Formula, Space group, System, Functional, Remark, Highest phonon wavenumber at q = 0 (without LO–TO splitting) [cm-1], experimental value
AgCoTe₄, "P2/m, #10", pressure: 1 GPa, PET-OMAD-S (machine-learned potential), without LO-TO splitting, 236, -
Ge₃SSe₅, "P3m1, #156", constrained to the Sn₃SSe₅ lattice, rVV10, without LO-TO splitting, 231, -
TaHfBa₂O₆, "Fm-3m, #225", -, r2SCAN, without LO-TO splitting, 775, -
MgBa₂F₆, "I4/mmm, #139", "biaxial ε_∥ = +0.75%, (001) plane", r2SCAN, without LO-TO splitting, 562, -
Cu3Au-type Cu₃Pd, -, pressure: 4.5 GPa, HSE06, without LO-TO splitting, 244, -
Pd₂TiMg, "Fm-3m, #225", -, HSE06, without LO-TO splitting, 291, -
Tl2AsF5, I4mm, -, PET-MAD-S 1.6 (machine-learned potential), without LO-TO splitting, 608, -
In₂RbClBr₂, "I4/mmm, #139", -, PET-MAD-S 1.6 (machine-learned potential), without LO-TO splitting, 119, -
indium niobate, "Pnc2, #30", "biaxial ε_∥ = -1.2%, (001) plane", r2SCAN+D3(BJ), without LO-TO splitting, 852, "unstrained InNbO4 (P2/c): highest zone-centre phonon = 817 cm⁻¹ (powder, Raman spectroscopy)"
TiSiC₂, "P3m1, #156", -, PET-OMat-S (machine-learned potential), without LO-TO splitting, 727, -
MgCd3S4, Pmm2, -, r2SCAN, without LO-TO splitting, 341, -
tin tetrachloride, "C2/c, #15", pressure: 3 GPa, HSE06+D3(BJ), without LO-TO splitting, 419, -
YMg₅, "Cmmm, #65", shear strain of +3.6% between the [001] and [100] directions, MEAM (force field), without LO-TO splitting, 231, -
AlInS₂, "C2/c, #15", -, PET-OMat-S (machine-learned potential), without LO-TO splitting, 488, -
OsAu5, Cmmm, -, MACE-MPA-0 (machine-learned potential), without LO-TO splitting, 139, -
Rh2CoAl3, P4/mmm, -, r2SCAN, without LO-TO splitting, 424, -